Computed values

crystal	space group	system	method	cell volume per atom [A^3/atom]	experiment
wurtzite InP	P63mc, no. 186	(0001) biaxial strain, ε = +2%	PET-OMAD-S+D3(BJ) (machine-learned potential)	25.4	unstrained InP (F-43m): volume 25.03 Å³/atom (diffraction)